Simulation summary

r²SCAN predicts that Mg2Zn2S3Se (space group R-3m) has a volume of 17.5 Å³ per atom. PET-MAD-S 1.6 (machine-learned potential) predicts that LaY₅Bi₆ (space group C2/m) (uniaxially strained by -2.4% along [100]) has a volume of 32.2 Å³ per atom. SevenNet-l3i5 (machine-learned potential) predicts that YLu2As3 (space group I4/mmm) has a volume of 23.8 Å³ per atom. r²SCAN gives MnFe₇ (space group Im3̄m) (remark: doubtful) a volume of 12.1 Å³ per atom. PBEsol predicts that MnZn₂InN (space group P4/mmm) has a volume of 14.1 Å³ per atom. r²SCAN predicts that cubic perovskite TlNiF₃ (+2% equibiaxial strain in (110)) has a volume of 13.9 Å³ per atom. PBEsol predicts that LiCaLuF₆ (space group P3) has a volume of 11.1 Å³ per atom. r²SCAN predicts that Sr₃Au₂Zn₂As₄ (space group P3̄m1) has a volume of 24.0 Å³ per atom. HSE12s predicts that PuIr₃B₂ (space group P6/mmm) (+1.6% equibiaxial strain in (0001)) has a volume of 13.6 Å³ per atom. HSE06 predicts that Sr₄SbNBr₂ (space group P2₁/m) has a volume of 31.8 Å³ per atom. PBEsol predicts that IrNiSi (space group P4/nmm) has a volume of 12.2 Å³ per atom. PET-OMat-S (machine-learned potential) predicts that Ni5Cu2Au2 (space group Immm) (+1% biaxial strain in the (001) plane) has a volume of 12.7 Å³ per atom. As measured, Co2N (Pnnm) has a volume of 9.52 Å³/atom (diffraction). SevenNet-0 (machine-learned potential) predicts that dicobalt nitride (space group Pbcn) has a volume of 9.2 Å³ per atom. When unstrained As2S3 (P-1) is measured, the volume is 24.42 Å³/atom (diffraction). r2SCAN+D3(BJ) gives arsenic trisulfide (space group P1̄) (+2% equibiaxial strain in (001)) a volume of 25.4 Å³ per atom. PBEsol gives Ti3Mn2Pd (space group P4/mmm) a volume of 13.5 Å³ per atom. N12 gives ordered Zr₀.₅Ti₀.₅Co (space group Fm3̄m) (-1.6% equibiaxial strain in (111)) a volume of 14.1 Å³ per atom.